Calculated properties

compound; space group; system; functional; remark; result; experimental value
Mn2RhB2; Cmmm; shear strain of +4.5% between the [010] and [001] directions; DFT-r2SCAN; -; wavenumber of the lowest-lying optical phonon at the Brillouin zone centre (negative if imaginary) 193.2 cm⁻¹; -
La2P; I41/amd; -; DFT-PBEsol; without LO-TO splitting; highest Γ-point phonon frequency 267 cm⁻¹; -
NbCo2Zn; Fm-3m; +1.2% biaxial strain parallel to (001); DFT-HSE06; doubtful; "strain energy 2.538 meV per atom; average in-plane stress (tensile positive) 2.478 GPa"; -
LiCa2SbO; P4/mmm; -; DFT (LDA); doubtful: the gap is so narrow that the bands may be inverted; reciprocal of the direction-averaged inverse hole effective mass 0.092 mₑ; -
Y3Co2Ga; P4/mmm; -0.75% biaxial strain parallel to (001); DFT-r2SCAN; -; "a 3.425 Å; length of lattice vector c 10.55 Å; mass density 6.097 g cm⁻³; nearest-neighbor distance averaged over all atoms 2.951 Å; minimum first-shell distance around Y 2.908 Å; longest center-to-vertex distance in the Y coordination polyhedron 3.425 Å"; -
LuBiO3; R-3; under an applied pressure of 2 GPa; DFT-r2SCAN; -; average volume per atom 14.6 Å^3/atom; -
ZnTlAlSe3Te; P1; -; DFT-HSE06; -; calculated bandgap 1.42 eV; -
Ge4As3P; I4mm; -; SevenNet-0 (machine-learned potential); -; E_form 0.01 eV/atom; -
K2Na2OSe; P4mm; ε_biax = +1.6% in the (100) plane, all other strains zero; DFT (LDA); -; "strain energy 2.528 meV per atom; average in-plane stress (tensile positive) 1.231 GPa"; -
MgSc3Pd2; P4/mmm; -; DFT-PBEsol; -; wavenumber of the lowest-lying optical phonon at the Brillouin zone centre (negative if imaginary) 81.91 cm⁻¹; -
Sc6TaSbO2; Fm-3m; -; DFT-HSE06; -; wavenumber of the lowest-lying optical phonon at the Brillouin zone centre (negative if imaginary) 64.07 cm⁻¹; -
TiRh3In2; P4/mmm; -; DFT-PBEsol; -; "ρλ figure of merit for basal-plane transport 24.98 10⁻¹⁶ Ω m²; bulk resistivity × MFP, c direction 10.38 10⁻¹⁶ Ω m²; Poisson's ratio (Voigt–Reuss–Hill average) 0.345; isotropic aggregate V_P 5.065 km s⁻¹; polycrystalline transverse sound velocity 2.463 km s⁻¹; Θ_D (elastic) 328.9 K"; -
Ti4IrPt; P4/mmm; -; r2SCAN+D3(BJ)-ATM+SOC; -; average volume per atom 15.4 Å^3/atom; -
Li4HfS4; I-42m; -; PBEsol+SOC; without LO-TO splitting; highest Γ-point phonon frequency 447 cm⁻¹; -
zirconium carbosulfide MAX phase; -; -3% biaxial strain parallel to (10-10); PET-OMat-S (machine-learned potential); -; average volume per atom 14.9 Å^3/atom; unstrained Zr2CS (P63/mmc): volume 15.12 Å³/atom (diffraction)
CaCu3B; P4mm; -; DFT-r2SCAN; -; E_form -0.06 eV/atom; -